Computed values

GaAl3BAs5 (#160), -0.75% equibiaxial strain in (0001) by r2SCAN+D3(BJ)-ATM → cell volume per atom 20.6 Å³ per atom
Rh (R-3m) by AM05 → cell volume per atom 13.6 Å³ per atom [measured: Rh (Fm-3m): volume = 13.75 Å³/atom (diffraction)]